hexagonal NbC (niobium(IV) carbide) (P63/mmc, #194), (10-10) surface plane, 6.4-Å-thick slab; DFT-LDA; density of states within about 0.2 eV of the Fermi level: 0.609 states/eV per atom
LiMgN, (101) film, about 12 Å thick, with Ag for the outermost Li; GGA-PBEsol; electron affinity: 3.10 eV
PtS2 (P-3m1), sheet, 1 layer; PET-OMat-S+D3(BJ) (machine-learned potential); lowest optical phonon at the zone centre (negative if imaginary): 292.4 cm⁻¹
monoclinic ordered GeAs0.5P0.5 (Cm, #8), two-dimensional crystal, layer count 1; revPBE+D3(BJ); ionization potential: 5.17 eV
TaNbO5 (Pmc21); r2SCAN meta-GGA; formation energy: -3.00 eV per atom
trigonal CoNi2Si6(11-20) surface (P-3m1, #164), 5.7-Å-thick slab; GGA-PBE; surface energy: 1.47 J/m²
tetragonal FeCo2Pd (P4mm, #99); PET-OMat-S (machine-learned potential); bulk modulus: 166 GPa
1T-PtSSe; r2SCAN meta-GGA (remark: doubtful: it includes the strain energy of another functional's geometry); formation energy: -0.41 eV per atom
Cu (copper), thin film exposing the (111) face, thickness ≈ 8 Å, Pd substituted for the outermost Cu; r2SCAN meta-GGA; calculated band gap: 0.00 eV
double perovskite Ba2MnMoO6, Rb-for-Ba substitution (Rb_Ba), dopant: Rb, 25%; LAK; density of states within about 0.4 eV of the Fermi level: 0.101 states/eV per atom; net spin moment of the cell: 9 μB; largest spin moment on one atom: 4.118 μB
orthorhombic ordered Sn0.5Si0.5O2 (C2221, #20); r2SCAN+D3(BJ); formation energy: -2.23 eV per atom
orthorhombic In2GaSb2As(010) surface (Imm2, #44), 13.3-Å-thick slab; HSEsol; calculated smallest direct gap: 0.553 eV
tetragonal CsRbSnI2Br4 (I-4m2, #119); PET-OMAD-S (machine-learned potential); volume: 37.1 Å³ per atom
S (P3121), Bi substituting for S, 1 in 27; r2SCANh (remark: doubtful); calculated widest gap near the Fermi level: 1.821 eV [lab value: undoped S (native sulfur, Fddd): band gap 2.6 eV (approximate)]
3R-molybdenum(IV) sulfide, two-dimensional crystal, layer count 1; r2SCAN+rVV10; calculated band gap: 1.90 eV
orthorhombic BaSnGe2(001) surface (Cmcm, #63), 5.2-Å-thick slab; revPBE+D3(BJ); surface energy: 0.72 J/m²
rhombohedral SnGe3Si4C8 (R3m, #160); HSE06@PBE; calculated band gap: 2.09 eV
FeSe (ferrous selenide), two-dimensional crystal; DFT-LDA (remark: doubtful); work function: 4.39 eV
rhombohedral CaZnC2O6 (R-3, #148); DFT-LDA (remark: doubtful: it includes the strain energy of another functional's geometry); energy of mixing from CaCO3 and ZnCO3 in the R-3c structure: 0.517 meV/atom
monoclinic CdAl5(001) surface (P2/m, #10), 7.2-Å-thick slab; DFT-LDA (remark: doubtful: it includes the strain energy of another functional's geometry); surface energy: 0.94 J/m²
B1 magnesium selenide(001) surface, 5.4-Å-thick slab; GGA-PBE; ionization potential: 5.71 eV
AgAl (R-3m), (11-20) surface, 5.8 Å film; GGA-PBE; density of states within about 0.2 eV of the Fermi level: 0.315 states/eV per atom
Al7InGa2As4Sb6 (Pm); r2SCAN meta-GGA; mean electron effective mass: 0.10 electron masses
wurtzite gallium(III) nitride(10-10) surface (P63mc, #186), 8.4-Å-thick slab; GGA-PBE; calculated smallest direct gap: 1.571 eV [lab value: bulk GaN (P63mc): band gap 3.44 eV (direct)]
CsCl-type cesium bromide (Pm-3m, #221), Te-for-Br substitution (Te_Br), site fraction 1/16; r2SCAN meta-GGA (remark: doubtful: it includes the strain energy of another functional's geometry); substitution energy: 3.39 eV
trigonal WMoSSe3 (P3m1, #156), neutral Mo-on-W antisite defect (Mo_W), 24-atom supercell, referenced to the pure elements; PBE+D3(BJ); formation energy: -0.39 eV
orthorhombic ordered Sn0.25Si0.75(010) surface (Fmm2, #42), H-terminated 4.8 Å slab; rSCAN; electron affinity: 3.90 eV
rhombohedral CoPd (R-3m, #166); WC; net magnetic moment: 1.10 μB per atom [lab value: CoPd (alloy, Fm-3m): saturation moment per atom 1.165 μB (magnetic induction)]
BaSrTiNbO6 (Pmmm); DFT-LDA (remark: doubtful: it includes the strain energy of another functional's geometry); formation energy: -3.36 eV per atom
Fe4Co6MnPdNi4 (Fmmm); GGA-PBEsol; net magnetic moment: 1.61 μB per atom
cubic EuS (europium monosulfide) (Fm-3m, #225); r2SCAN meta-GGA; density of states within about 0.2 eV of the Fermi level: 1.308 states/eV per atom; mean Fermi velocity: 0.940 10⁵ m/s; spin polarisation near the Fermi level: 92.43 %; largest spin moment on one atom: 6.501 μB
orthorhombic In3Al2As2Sb3(100) surface (Imm2, #44), 8.9-Å-thick slab; r2SCAN meta-GGA (remark: doubtful: it includes the strain energy of another functional's geometry); surface energy: 0.53 J/m²